PtAs2 (Pa-3)
functional: SevenNet-0 (machine-learned potential)
bulk modulus B: 133 GPa
expt.: bulk modulus 224 GPa (cubic pyrite, powder, synchrotron X-ray diffraction in diamond anvil cell)

wurtzite InN, -3.6% (112̄0) biaxial strain
functional: GGA-PBE
E(ε) − E(0): 26.01 meV per atom
mean biaxial stress (tension positive): -6.933 GPa

NbTaCs₂O₆ (Pmm2), -1.2% (001) biaxial strain
functional: r²SCAN
E(ε) − E(0): 3.242 meV per atom
mean biaxial stress (tension positive): -2.326 GPa

SnGeSi₃ (R3m)
functional: MACE-MPA-0 (machine-learned potential)
modulus of rigidity (Hill average): 33.45 GPa
Hill Young's modulus EH: 86.99 GPa
stiffness matrix element C11: 118.1 GPa
stiffness matrix element C12: 48.14 GPa
stiffness matrix element C13: 46.39 GPa
stiffness matrix element C33: 136.8 GPa

SnMoSe4 (P-3m1)
functional: r²SCAN+rVV10
remark: doubtful: it includes the strain energy of another functional's geometry
E_f: -0.33 eV/atom

MoWSe₄, free-standing 2D crystal, +2% in-plane biaxial strain
functional: r²SCAN
E_vac − E_CBM: 4.19 eV

Zr₂GeSiO₈ (I4̄), -2% (001) biaxial strain
functional: GGA-PBEsol
calculated minimum direct energy gap: 4.520 eV

NiCoGeSi (P2₁/m), -2% (010) biaxial strain
functional: GGA-PBEsol
largest Ni–ligand distance in the first coordination shell: 2.694 angstrom
ε⊥ (normal to the (010) plane): 3.582 %

3R graphite (C), -1% (0001) biaxial strain
functional: LDA
frequency of the lowest Γ-point optical mode (negative values denote imaginary frequencies): 876.4 cm⁻¹

Ba3Ti2SnO9 (Cmmm), +1.5% biaxial strain in the (010) plane, other dimensions held
functional: GGA-PBEsol
E(ε) − E(0): 6.742 meV per atom
mean biaxial stress (tension positive): 5.715 GPa

chalcopyrite GaLiTe₂
functional: GLLB-SC
directionally averaged hole effective mass (harmonic mean): 0.378 m_e

α-quartz-type CO₂
functional: GGA-PBEsol
atomic volume: 7.2 Å³/atom
expt.: CO2 (Pa-3): volume 14.82 Å³/atom (150 K, diffraction)

rutile TiO₂, +0.75% (001) biaxial strain
functional: Buckingham (force field)
frequency of the lowest Γ-point optical mode (negative values denote imaginary frequencies): 155.9 cm⁻¹

Mg2CeCu9 (P63/mmc), -2% biaxial strain in the (11-20) plane
functional: MACE-MPA-0 (machine-learned potential)
atomic volume: 14.7 Å³/atom

HfZrS4 (P-3m1)
functional: PBE+D3(BJ)
a-axis lattice constant: 3.616 angstrom
c-axis lattice parameter: 22.94 angstrom
calculated density: 5.086 g/cm^3
mean distance to the closest neighbouring atom: 2.546 angstrom
d_min(Zr–first shell): 2.553 angstrom
largest Zr–ligand distance in the first coordination shell: 2.553 angstrom

L10 PdPt (P4/mmm)
functional: GGA-PBEsol
average DOS within approximately ±0.2 eV of the Fermi level: 1.812 states/eV per atom
average Fermi velocity: 3.426 10⁵ m/s
modulus of rigidity (Hill average): 70.85 GPa
Hill Young's modulus EH: 194.2 GPa
stiffness matrix element C11: 370.7 GPa
stiffness matrix element C12: 166.4 GPa

Bi₃Sb₅ (Cm), Cm ordering, 42% unlike pairs
functional: r²SCAN
remark: doubtful: it includes the strain energy of another functional's geometry
relative energy E_rel (reference: R3m ordering): 10.25 meV per atom

TaTiSi₄ (F222)
functional: MACE-MPA-0 (machine-learned potential)
atomic volume: 14.4 Å³/atom

PtSn₃S₇Se (R3m), uniaxial strain ∥ [0001]: -0.5%
functional: GGA-PBEsol
a-axis lattice constant: 7.395 angstrom
c-axis lattice parameter: 17.45 angstrom
calculated density: 5.153 g/cm^3
mean distance to the closest neighbouring atom: 2.472 angstrom
d_min(Pt–first shell): 2.381 angstrom
largest Pt–ligand distance in the first coordination shell: 2.386 angstrom

NbMo2CN2 (P-6m2), -0.5% biaxial strain in the (11-20) plane
functional: GGA-PBEsol
a-axis lattice constant: 2.886 angstrom
c-axis lattice parameter: 8.405 angstrom
calculated density: 8.862 g/cm^3
mean distance to the closest neighbouring atom: 2.169 angstrom
d_min(Mo–first shell): 2.163 angstrom
largest Mo–ligand distance in the first coordination shell: 2.171 angstrom

MnRh2Sn (Fm-3m), on the lattice of MnRh2Ge
functional: LAK
magnetization M: 1.25 μB per atom
expt.: unstrained MnRh2Sn (L2_1, Fm-3m): saturation moment per atom 0.775 μB

SnSi₄Ge₅ (Cm), uniaxial strain ∥ [001]: -3%
functional: GGA-PBEsol
atomic volume: 22.1 Å³/atom

NbTaN₂ (Imm2)
functional: GGA-PBEsol
conduction-band effective mass: 0.46 m_e

In₄NP₂Sb (P4̄m2)
functional: GGA-PBEsol
E_f: -0.01 eV/atom